Calculations on ordered Mg$_{0.2}$Hg$_{0.8}$Te (I-4m2, no. 119) with PET-MAD-S 1.6 (machine-learned potential) yield a ΔH$_f$ of -0.39 eV per atom.
With PET-OMat-S (machine-learned potential), we obtain for CoPdNi$_4$ (P3m1, no. 156) a frequency of the lowest Γ-point optical mode (negative values denote imaginary frequencies) of 64.07 cm⁻¹.
Calculations on In$_2$Ga$_4$PAs$_5$ (Pmm2, no. 25) (uniaxially strained by -3.6% along [001]) with B3LYP yield a calculated electronic band gap of 0.80 eV.
Calculations on ordered Ga$_{0.8}$Al$_{0.2}$As (I-4m2, no. 119) with HSE06 hybrid DFT yield a calculated lowest direct bandgap of 1.543 eV. Experimentally, Ga0.8Al0.2As (alloy, F-43m) has a band gap of 1.7 eV (film, host layers of quantum well solar cell).
With SCAN+rVV10, we obtain for TaPdRhAl (I4/mmm) an electronic DOS in a window of about ±0.4 eV centered on the Fermi energy of 0.377 states/eV per atom and a TaRh$_2$Al–TaPd$_2$Al mixing energy (P4/mmm endmembers as reference) of -12.19 meV atom⁻¹.
Calculations on ordered NaGa$_{0.5}$Al$_{0.5}$O$_2$ (I-4, no. 82) with DFT (PBEsol) yield a volume per atom of 12.6 Å³/atom.
Calculations on LaY$_2$In$_3$ (P4/mmm, no. 123) with DFT (PBEsol) yield a frequency of the lowest Γ-point optical mode (negative values denote imaginary frequencies) of 68.61 cm⁻¹.
Calculations on Cs$_2$Ag$_2$ThS$_4$ (C2/m, no. 12) with r2SCAN meta-GGA yield a frequency of the lowest Γ-point optical mode (negative values denote imaginary frequencies) of 42.97 cm⁻¹, an ε$_∞$ (isotropic average) of 4.979 and an isotropically averaged refractive index n(λ → ∞) of 2.231.
With mBEEF, we obtain for NbVRu (Cm, no. 8) an electronic DOS in a window of about ±0.4 eV centered on the Fermi energy of 0.822 states/eV per atom.
With DFT (PBEsol), we obtain for CuAu-ordered CuAlSe2 (P-4m2) (remark: without LO-TO splitting) a top zone-centre optical mode of 383 cm⁻¹.
Calculations on ZnInAsSe (R3m) with PET-OMAD-S (machine-learned potential) yield a bulk modulus B of 56 GPa.
With DFT (PBEsol), we obtain for TiRu$_2$NiAl$_2$ (Cmmm, no. 65) (remark: without LO-TO splitting) a top zone-centre optical mode of 358 cm⁻¹.
Calculations on W$_2$Ru$_3$Cu$_3$ (Amm2, no. 38) with DFT (PBEsol) yield a ΔH$_f$ of 0.13 eV per atom.
With DFT (PBEsol), we obtain for Hf2V3Pt (R-3m) a frequency of the lowest Γ-point optical mode (negative values denote imaginary frequencies) of 112.1 cm⁻¹, a basal-plane ρ$_e$-ph at room temperature of 37.13 μΩ-cm, a phonon-limited resistivity along the c axis at room temperature of 69.09 μΩ-cm, a λ$_e$-ph of 0.382 and an electronic MFP λ$_e$ (T = 300 K) of 3.807 nm.
Calculations on HgBr (I4/mmm) with rev-vdW-DF2 (remark: without LO-TO splitting) yield a top zone-centre optical mode of 199 cm⁻¹. Measurements on it find a highest zone-centre phonon of 221 cm⁻¹ (tetragonal, Raman spectroscopy).
Calculations on CaCdBi$_2$S$_4$Br$_2$ (C2/m, no. 12) with DFT (PBEsol) yield a volume per atom of 25.4 Å³/atom.
With r2SCAN meta-GGA, we obtain for NaMgBN$_2$ (I-4m2, no. 119) (-2.25% [001] uniaxial strain, lateral dimensions fixed) a calculated lowest direct bandgap of 3.192 eV.
With DFT-LDA, we obtain for Au$_3$Zn (P4/mmm, no. 123) a ΔH$_f$ of -0.14 eV per atom.
With RPA@r2SCAN, we obtain for MgY$_2$GeO$_6$ (R-3, no. 148) a ΔH$_f$ of -3.14 eV per atom.
Calculations on AuInTeSe (P1, no. 1) with DFT (PBEsol) (remark: doubtful) yield an ε$_∞$ (isotropic average) of 12.94 and an isotropically averaged refractive index n(λ → ∞) of 3.598.
Calculations on Mg2Pb2S3Se (R3m) with r2SCAN+rVV10 yield a ΔH$_f$ of -1.00 eV per atom.
Calculations on YZrGe (P4/nmm, no. 129) with WC yield a ΔH$_f$ of -0.78 eV per atom.
With PBE0, we obtain for Cd$_2$Hg$_4$STe$_5$ (P3m1, no. 156) (uniaxially strained by +0.5% along [1-100]) a calculated electronic band gap of 0.48 eV.
With SCAN+rVV10, we obtain for Ba2Nb2O7 (C2/m) an electron effective mass m* of 0.56 m0.
Calculations on Ca4GaP (P4/mmm) with PET-MAD-S 1.6 (machine-learned potential) yield a ΔH$_f$ of -0.74 eV per atom.
With r2SCAN meta-GGA, we obtain for V$_4$Cr$_2$N$_3$ (C2, no. 5) a volume per atom of 10.0 Å³/atom.
With OFR2, we obtain for Sr$_2$Pt$_2$In (Immm, no. 71) (remark: doubtful: it includes the strain energy of another functional's geometry) a ΔH$_f$ of -0.81 eV per atom.
With PET-OMat-S (machine-learned potential), we obtain for Be$_3$HgS$_4$ (Cmmm, no. 65) a volume per atom of 14.9 Å³/atom.
Calculations on PtCu$_3$ (C2/m, no. 12) (lattice parameters set to PtAu$_3$ values) with HSE06 hybrid DFT (remark: without LO-TO splitting) yield a top zone-centre optical mode of 112 cm⁻¹.
With DFT (PBEsol), we obtain for ordered In$_2$Sb$_{0.5}$As$_{0.5}$Bi (I-4, no. 82) an electronic DOS in a window of about ±0.2 eV centered on the Fermi energy of 0.040 states/eV per atom.
Calculations on boron nitride (BN) (Fmm2, no. 42) (under +4.5% shear between [001] and [100]) with GFN1-xTB (tight binding) (remark: without LO-TO splitting) yield a top zone-centre optical mode of 1281 cm⁻¹. As measured, unstrained BN (hexagonal, AA' stacking, P63/mmc) has a highest zone-centre phonon of 1366 cm⁻¹ (Raman spectroscopy).
With r2SCAN meta-GGA, we obtain for MgRuSn2O6 (C2/m) (remark: doubtful: it relaxed to a cell whose proportions differ from the given one's by over 8%) a net magnetic moment μ of 0.01 μB/atom.